Simulation summary

We ran DFT (r2SCAN) on InZn$_{2}$Mg$_{3}$ (space group P4/mmm) and found that its unit-cell parameter a is 3.253 Å, its cell length c is 10.88 Å, its theoretical density is 4.593 g/cm^3, its ⟨d$_{NN}$⟩ is 2.878 Å and its minimum atomic pair distance r$_{min}$ is 2.811 Å.
We ran DFT (r2SCAN) on Zn substituting for Cu (ZnCu) (next to 8 Cu) in Cu$_{4}$Pd$_{3}$ (space group R-3) (site fraction 1/16) and found that its unit-cell parameter a is 11.10 Å, its cell length c is 5.148 Å, its average bond length at the dopant site (8 nearest neighbors) is 2.550 Å and its ΔV/V (per-atom volumes) is 0.380 %.
As measured, GaSe (P63/mmc) has a = 3.749, c = 15.907 Å. We ran r2SCAN+D3(BJ) on beta-GaSe (space group P63/mmc) and found that its unit-cell parameter a is 3.755 Å and its cell length c is 16.12 Å.
When Al substituting for Sn in SnGe4 (space group C2/m) (1 in 6) is calculated with DFT (r2SCAN), the unit-cell parameter a is 7.086 Å, the b is 4.091 Å, the cell length c is 17.25 Å, the average bond length at the dopant site (4 nearest neighbors) is 2.563 Å and the ΔV/V (per-atom volumes) is -1.980 %.
When Pd$_{6}$VSb (space group P4/mmm) is calculated with DFT (r2SCAN), the unit-cell parameter a is 3.950 Å and the cell length c is 7.905 Å.
In the lab, GdKTe2 (R-3m) shows a = 4.497 Å (single crystal, single-crystal X-ray diffraction). When GdKTe$_{2}$ (space group R-3m) is calculated with DFT (PBEsol), the unit-cell parameter a is 4.462 Å and the cell length c is 24.27 Å.
When F substituting for O (next to 2 Mn and 1 Pd) in a sheet of MnPdO4 (1 in 24) is calculated with DFT (r2SCAN) (remark: not the ground state), the unit-cell parameter a is 2.939 Å, the b is 5.158 Å, the separation of the outermost nuclei along the surface normal is 2.198 Å, the average bond length at the dopant site (3 nearest neighbors) is 2.122 Å and the relative change in area per atom is 0.803 %.
When Lu substituting for Zr in MgZrNb2O8 (space group P2) (1 in 4) is calculated with DFT (r2SCAN), the unit-cell parameter a is 4.839 Å, the b is 5.707 Å, the cell length c is 5.094 Å, the average bond length at the dopant site (6 nearest neighbors) is 2.189 Å and the ΔV/V (per-atom volumes) is 0.811 %.
When In substituting for Ge (4-fold site) in La2Zn4SnGe3 (space group C222) (1 in 9) is calculated with DFT (PBEsol), the unit-cell parameter a is 6.344 Å, the b is 6.315 Å, the cell length c is 10.16 Å, the average bond length at the dopant site (4 nearest neighbors) is 2.711 Å and the ΔV/V (per-atom volumes) is 0.905 %.
When As substituting for P (AsP) in Cd$_{3}$PCl$_{3}$ (space group Pm) (site fraction 1/4) is calculated with DFT (r2SCAN), the unit-cell parameter a is 6.974 Å, the b is 4.407 Å, the cell length c is 7.001 Å, the average bond length at the dopant site (4 nearest neighbors) is 2.540 Å and the ΔV/V (per-atom volumes) is 0.852 %.
When MgO$_{8}$Cl$_{2}$ (space group P2$_{1}$/c) is calculated with DFT (r2SCAN), the unit-cell parameter a is 4.876 Å, the b is 8.484 Å and the cell length c is 7.868 Å.
We ran DFT (r2SCAN) on Al substituting for Zn (Al$_\text{Zn}$) in ZnIr$_{3}$V$_{2}$ (space group P4/mmm) (site fraction 1/4) and found that its unit-cell parameter a is 2.795 Å, its cell length c is 10.48 Å, its average bond length at the dopant site (12 nearest neighbors) is 2.698 Å and its ΔV/V (per-atom volumes) is -0.183 %.